r2SCAN gives eulytite (Bi₄O₁₂Si₃) a dω/dP of the highest-frequency phonon of 4.3 cm-1/GPa, a −d ln ω_max/d ln V of 0.28, a min. Grüneisen γ (modes ≥ 50 cm-1) of -0.5 and an elastic bulk modulus of 65 GPa.
r2SCAN predicts that C15 Ni₂Zr has a dω/dP of the highest-frequency phonon of 4.0 cm-1/GPa, a −d ln ω_max/d ln V of 2.16, a min. Grüneisen γ (modes ≥ 50 cm-1) of 1.7 and an elastic bulk modulus of 180 GPa.
r2SCAN predicts that 6H-perovskite Ba₃O₉Sb₂Zn has a dω/dP of the highest-frequency phonon of 7.9 cm-1/GPa, a −d ln ω_max/d ln V of 1.21, a min. Grüneisen γ (modes ≥ 50 cm-1) of 0.42 and an elastic bulk modulus of 115 GPa.
r2SCAN+U predicts that CoF₆SrZn (space group P3̄1c, No. 163) has a dω/dP of the highest-frequency phonon of 8.0 cm-1/GPa, a −d ln ω_max/d ln V of 1.29, a min. Grüneisen γ (modes ≥ 50 cm-1) of -4.7 and an elastic bulk modulus of 74 GPa.
r2SCAN predicts that BaPdGe3 (space group I4mm) has a dω/dP of the highest-frequency phonon of 3.7 cm-1/GPa, a −d ln ω_max/d ln V of 1.35, a min. Grüneisen γ (modes ≥ 50 cm-1) of 1.1 and an elastic bulk modulus of 74 GPa.
r2SCAN gives Ba₃F₁₀Nb (space group Cmcm, No. 63) a dω/dP of the highest-frequency phonon of 5.1 cm-1/GPa, a −d ln ω_max/d ln V of 0.63, a min. Grüneisen γ (modes ≥ 50 cm-1) of -0.1 and an elastic bulk modulus of 67 GPa.
r2SCAN predicts that InNi₂Y₂ (space group Cmmm, No. 65) has a dω/dP of the highest-frequency phonon of 3.3 cm-1/GPa, a −d ln ω_max/d ln V of 1.28, a min. Grüneisen γ (modes ≥ 50 cm-1) of 1.0 and an elastic bulk modulus of 84 GPa.
r2SCAN gives In₈La₂Rh (space group P4/mmm, No. 123) a dω/dP of the highest-frequency phonon of 5.7 cm-1/GPa, a −d ln ω_max/d ln V of 2.13, a min. Grüneisen γ (modes ≥ 50 cm-1) of 1.1 and an elastic bulk modulus of 64 GPa.
r2SCAN predicts that GePdZr (space group Pnma, No. 62) has a dω/dP of the highest-frequency phonon of 3.1 cm-1/GPa, a −d ln ω_max/d ln V of 2.00, a min. Grüneisen γ (modes ≥ 50 cm-1) of 1.6 and an elastic bulk modulus of 160 GPa.
r2SCAN gives G-La₂O₇Si₂ (space group P2₁/c, No. 14) a dω/dP of the highest-frequency phonon of 1.0 cm-1/GPa, a −d ln ω_max/d ln V of 0.08 and an elastic bulk modulus of 86 GPa.
r2SCAN+rVV10 predicts that InAsS3 (space group Pnma) has a dω/dP of the highest-frequency phonon of -11.2 cm-1/GPa, a −d ln ω_max/d ln V of -0.67, a min. Grüneisen γ (modes ≥ 50 cm-1) of -0.85 and an elastic bulk modulus of 22 GPa.
r2SCAN gives C₄NbZr₃ (space group R3̄m, No. 166) a dω/dP of the highest-frequency phonon of 3.1 cm-1/GPa, a −d ln ω_max/d ln V of 1.14, a min. Grüneisen γ (modes ≥ 50 cm-1) of 1.14 and an elastic bulk modulus of 250 GPa.
r2SCAN predicts that Ni₃Te₂ (space group P2₁/m, No. 11) has a dω/dP of the highest-frequency phonon of 4.0 cm-1/GPa, a −d ln ω_max/d ln V of 1.30, a min. Grüneisen γ (modes ≥ 50 cm-1) of 0.55 and an elastic bulk modulus of 77 GPa.
r2SCAN predicts that anti-CdI2-type Ti2O (space group P-3m1) has a dω/dP of the highest-frequency phonon of 4.6 cm-1/GPa, a −d ln ω_max/d ln V of 1.82, a min. Grüneisen γ (modes ≥ 50 cm-1) of 1.82 and an elastic bulk modulus of 198 GPa.
r2SCAN+U predicts that Fe₃O₁₃P₃Sr (space group P2₁/m, No. 11) has a dω/dP of the highest-frequency phonon of 3.4 cm-1/GPa, a −d ln ω_max/d ln V of 0.25, a min. Grüneisen γ (modes ≥ 50 cm-1) of -4.7 and an elastic bulk modulus of 88 GPa.
r2SCAN gives B₂Rh₂Sr (space group Fddd, No. 70) a dω/dP of the highest-frequency phonon of 7.8 cm-1/GPa, a −d ln ω_max/d ln V of 1.59, a min. Grüneisen γ (modes ≥ 50 cm-1) of 0.38 and an elastic bulk modulus of 151 GPa.
r2SCAN predicts that delta-O₃SiSr has a dω/dP of the highest-frequency phonon of 7.2 cm-1/GPa, a −d ln ω_max/d ln V of 0.50, a min. Grüneisen γ (modes ≥ 50 cm-1) of 0.0 and an elastic bulk modulus of 71 GPa. Experiment gives O3SiSr (Pm-3m) a bulk modulus of 211 GPa (diamond-anvil cell P-V data).
r2SCAN predicts that AsCoLi (space group P4/nmm, No. 129) (remark: In frozen waves, with the same functional and other k-points, the mode nearest to the one at 290 cm⁻¹ lies at 277, so that frequency is doubtful) has a dω/dP of the highest-frequency phonon of 14.0 cm-1/GPa, a −d ln ω_max/d ln V of 2.46, a min. Grüneisen γ (modes ≥ 50 cm-1) of 0.6 and an elastic bulk modulus of 61 GPa.
r2SCAN gives LaCrAsO (space group P4/nmm) a dω/dP of the highest-frequency phonon of 5.0 cm-1/GPa, a −d ln ω_max/d ln V of 0.91, a min. Grüneisen γ (modes ≥ 50 cm-1) of 0.64 and an elastic bulk modulus of 77 GPa.
r2SCAN predicts that YPd2O4 (space group I41/a) has a dω/dP of the highest-frequency phonon of 3.8 cm-1/GPa, a −d ln ω_max/d ln V of 1.09, a min. Grüneisen γ (modes ≥ 50 cm-1) of 0.57 and an elastic bulk modulus of 173 GPa.
r2SCAN predicts that stannite-type Cu₂GeSe₄Zn has a dω/dP of the highest-frequency phonon of 4.9 cm-1/GPa, a −d ln ω_max/d ln V of 1.26, a min. Grüneisen γ (modes ≥ 50 cm-1) of -1.5 and an elastic bulk modulus of 68 GPa.
r2SCAN+U predicts that Cr₂InO₆V (space group R3, No. 146) has a dω/dP of the highest-frequency phonon of 4.9 cm-1/GPa, a −d ln ω_max/d ln V of 1.57, a min. Grüneisen γ (modes ≥ 50 cm-1) of 0.47 and an elastic bulk modulus of 212 GPa.
r2SCAN gives Ge₃Mn₅ (space group P6₃/mcm, No. 193) a dω/dP of the highest-frequency phonon of 4.9 cm-1/GPa, a −d ln ω_max/d ln V of 1.48 and an elastic bulk modulus of 104 GPa.
r2SCAN+U gives F₆FeTi (space group P1̄, No. 2) a dω/dP of the highest-frequency phonon of -5.1 cm-1/GPa, a −d ln ω_max/d ln V of -0.10, a min. Grüneisen γ (modes ≥ 50 cm-1) of -0.1 and an elastic bulk modulus of 12 GPa.
r2SCAN predicts that Ag2Ta4O11 (space group R-3c) has a dω/dP of the highest-frequency phonon of 5.2 cm-1/GPa, a −d ln ω_max/d ln V of 1.11, a min. Grüneisen γ (modes ≥ 50 cm-1) of -2.8 and an elastic bulk modulus of 187 GPa.
r2SCAN predicts that beta-Cu₃O₈V₂ has a dω/dP of the highest-frequency phonon of -1.3 cm-1/GPa, a −d ln ω_max/d ln V of -0.08, a min. Grüneisen γ (modes ≥ 50 cm-1) of -0.3 and an elastic bulk modulus of 58 GPa. In experiments on Cu3O8V2 (P-1), the bulk modulus is 52 GPa (high-pressure synchrotron X-ray diffraction).
r2SCAN+rVV10 gives ordered Hg₀.₂₅Zn₀.₇₅Se (space group Pmn2₁, No. 31) a dω/dP of the highest-frequency phonon of 6.3 cm-1/GPa, a −d ln ω_max/d ln V of 1.78, a min. Grüneisen γ (modes ≥ 50 cm-1) of -0.6 and an elastic bulk modulus of 64 GPa.
r2SCAN+rVV10 predicts that Ba₅P₄ (space group Cmce, No. 64) has a dω/dP of the highest-frequency phonon of 5.7 cm-1/GPa, a −d ln ω_max/d ln V of 0.60, a min. Grüneisen γ (modes ≥ 50 cm-1) of -0.1 and an elastic bulk modulus of 39 GPa.
r2SCAN gives monoclinic wolframite-type CuO₄W (space group P2/c, No. 13) a dω/dP of the highest-frequency phonon of 1.1 cm-1/GPa, a −d ln ω_max/d ln V of 0.17, a min. Grüneisen γ (modes ≥ 50 cm-1) of -0.76 and an elastic bulk modulus of 131 GPa. Measurements on CuO4W (P-1) find a bulk modulus of 139 GPa.
r2SCAN gives L12 TaIr3 (space group Pm-3m) a dω/dP of the highest-frequency phonon of 1.3 cm-1/GPa, a −d ln ω_max/d ln V of 2.65, a min. Grüneisen γ (modes ≥ 50 cm-1) of 2.65 and an elastic bulk modulus of 350 GPa.
r2SCAN gives AuCsF₆ (space group R3̄, No. 148) a dω/dP of the highest-frequency phonon of 3.3 cm-1/GPa, a −d ln ω_max/d ln V of 0.08, a min. Grüneisen γ (modes ≥ 50 cm-1) of 0.08 and an elastic bulk modulus of 15 GPa.
r2SCAN predicts that O₄SrY₂ (space group Cmcm, No. 63) has a dω/dP of the highest-frequency phonon of 6.2 cm-1/GPa, a −d ln ω_max/d ln V of 1.32, a min. Grüneisen γ (modes ≥ 50 cm-1) of 0.72 and an elastic bulk modulus of 128 GPa.